crystal & space group & case & measured & functional & remark & result \\
\hline
yttrium aluminum oxide Y3AlO & R-3m & - & - & vdW-DF2 & - & density of electronic states g(E) within roughly 0.4 eV on either side of the Fermi level 0.668 states/eV per atom \\
tantalum molybdenum carbide TaMoC2 & P2 & - & - & PBEsol & - & Debye temperature Θ_D from the average sound velocity 599.9 K \\
aluminum niobium carbide AlNbC2 & R-3m & (11-20) surface plane, 7.8 Å thick layer & - & mBEEF & - & work function 4.69 eV \\
intermetallic Hf2WAlGa2 & C2/m & - & - & PBEsol & - & formation energy from the elements -0.37 eV/atom \\
RuPtNi2Al2 & P4mm & (110) surface, 5.9 Å film & - & LDA & - & density of electronic states g(E) within roughly 0.2 eV on either side of the Fermi level 1.009 states/eV per atom \\
Zr4SiC2 & P21/m & - & - & r²SCAN+D3(BJ)-ATM & - & density of electronic states g(E) within roughly 0.4 eV on either side of the Fermi level 0.454 states/eV per atom \\
zinc-blende CdS & F-43m & Ir substituting for Cd, 1 in 16 & - & r²SCAN-L & doubtful: it includes the strain energy of another functional's geometry & energy of substitution 3.26 eV \\
(100) intermetallic Ba3Sr surface & C2/m & 6.1 Å thick layer & - & PBEsol & - & surface energy γ 0.34 J/m² \\
intermetallic Zr2TiSn & P4/mmm & Hf replacing Zr, 1/16 substitution & - & r2SCAN & - & density of electronic states g(E) within roughly 0.4 eV on either side of the Fermi level 1.194 states/eV per atom \\
cadmium mercury telluride Cd5HgTe6 & C2 & (100) surface plane, 20.7 Å thick layer & - & WC & - & CBM depth below vacuum 4.22 eV \\
A-type Gd2O3 & - & Na replacing Gd, Na doping level: 16.7% & undoped Gd2O3 (Ia-3): band gap 5.2 eV & HSE06 & - & theoretical largest gap near E_F 4.720 eV; theoretical HOMO-LUMO gap 0.000 eV; net spin magnetisation per cell 33 Bohr magnetons; maximum local spin moment 6.849 Bohr magnetons \\
intermetallic CrMo2Au12 & I4/m & - & - & PBEsol & - & formation energy from the elements 0.16 eV/atom \\
(101) intermetallic Zr5RuFe4 surface & P4/mmm & 12.4 Å thick layer & - & HSE06 & - & theoretical VBM–CBM gap 0.00 eV \\
(11-20) intermetallic TiPtGa surface & P6_3/mmc & 4.4 Å thick layer & - & r2SCAN & - & surface energy γ 1.71 J/m² \\
scandium indium zinc nitride ScInZnN & Cmcm & - & - & r2SCAN & doubtful: the cell and its end members may not have kept one structure & Sc2ZnN–In2ZnN mixing energy (Cmcm endmembers as reference) -203.5 meV/atom \\
(001) intermetallic Au4Al surface & P2_13 & 3.5 Å thick layer & - & MACE-MPA-0 (machine-learned potential) & - & surface energy γ 0.73 J/m² \\
(110) intermetallic Ag4CuIn surface & P4/mmm & 6.3 Å thick layer & - & optPBE-vdW & - & theoretical VBM–CBM gap 0.00 eV \\
strontium tin fluoride SrSnF6 & Fm-3m & (001) surface plane, 13.1 Å thick layer & - & HSE06 & - & VBM depth below vacuum 10.59 eV \\
LaAl3O6 & C2/c & - & - & PBEsol & - & theoretical largest gap near E_F 3.951 eV; theoretical HOMO-LUMO gap 3.951 eV \\
PbGe2Br6 & C2/m & sheet, 2 monolayers & - & r2SCAN & - & directional harmonic mean hole mass ⟨1/m_h*⟩⁻¹ 1.688 mₑ \\
lanthanum manganese nickel oxide La2MnNiO6 & P2_1/c & (010) surface plane, 5.4 Å thick layer & - & SevenNet-0 (machine-learned potential) & - & surface energy γ 0.98 J/m² \\
strontium yttrium telluride Sr4YTe5 & I4/m & neutral antisite Y on the Te sublattice (next to 4 Sr and 2 Y), 30-atom supercell, elemental reference states & - & r2SCAN & - & E_form 8.11 eV \\
D019 MoCo3 & P63/mmc & Cu substituting for Mo, 25% Cu & - & optB86b-vdW & - & density of electronic states g(E) within roughly 0.4 eV on either side of the Fermi level 1.155 states/eV per atom; spin polarization near the Fermi level -26.71 %; net spin magnetisation per cell 8.379 Bohr magnetons; maximum local spin moment 1.078 Bohr magnetons \\
r-BN & R3m & neutral B interstitial, 50-atom cell & undoped BN (3-layer polytype, R3m): optical gap 5.95 eV (8 K, micro-photoluminescence) & DD-r²SCANH & doubtful & theoretical largest gap near E_F 2.845 eV \\